GGA-PBEsol predicts that rutile-type beryllium difluoride has a theoretical band gap Eg of 8.55 eV.
HSE predicts that a free-standing 2D crystal of tin(II) selenide (SnSe) has a theoretical band gap Eg of 1.57 eV.
HSEsol gives tetragonal zinc mercury selenide (ZnHgSe2) (P-4m2) a theoretical band gap Eg of 0.91 eV.
revPBE predicts that hexagonal Cd3B2Sn3C2 (P-6m2) has a theoretical band gap Eg of 0.00 eV.
PBE0@PBE gives HgMgS2 (P3m1) (-1% uniaxial strain along [0001]) a theoretical band gap Eg of 2.37 eV.
revPBE predicts that ilmenite-type lithium metatantalate (R-3) has a theoretical band gap Eg of 4.46 eV. Experimentally, LiTaO3 (R3c) has a band gap of 4.8 eV.
GFN1-xTB (tight binding) gives a free-standing 2D crystal of W3Se5Te a theoretical band gap Eg of 1.99 eV.
GW (G0W0 from PBE) gives tetragonal Ga2Al2PAs3 (P-4m2) (-1% (001) biaxial strain) a theoretical band gap Eg of 1.64 eV.
LAK predicts that orthorhombic magnesium copper phosphide (MgCuP) (Pnma) (sheared by +1.5% between the [100] and [001] axes) has a theoretical band gap Eg of 0.26 eV.
HSE06@PBE predicts that orthorhombic aluminium hydride (AlH3) (Pnnm) (under uniaxial strain of +2% in the [100] direction) has a theoretical band gap Eg of 4.18 eV. As measured, unstrained AlH3 (R-3c) has an optical gap of 3.72 eV (powder, UV-vis diffuse reflectance absorption edge).
HSE06@PBE gives ZrO2 (P42/nmc) (+1% uniaxial strain along [110]) a theoretical band gap Eg of 6.00 eV. In the lab, unstrained ZrO2 (tetragonal, P42/nmc) shows a band gap of 5.8 eV.
HSE06@PBE predicts that hexagonal cesium monoxide (Cs2O) (P6_3/mmc) has a theoretical band gap Eg of 2.12 eV. In the lab, Cs2O (R-3m) shows a band gap of 2.0 eV (approximate).
HSE predicts that monoclinic gallium aluminum nitride (GaAlN2) (Cm) (Cm ordering, 44% unlike pairs) has a theoretical band gap Eg of 4.05 eV.
HSE predicts that monoclinic sodium metaborate (NaBO2) (P2_1/c) has a theoretical band gap Eg of 5.96 eV.
GW (G0W0 from PBE) predicts that carobbiite (potassium fluoride) has a theoretical band gap Eg of 9.79 eV. In the lab, it shows a band gap of 10.9 eV.
GGA-PBE gives Cr3GeO8 (Pmmm) (on the lattice of Cr3SiO8) a theoretical band gap Eg of 0.00 eV.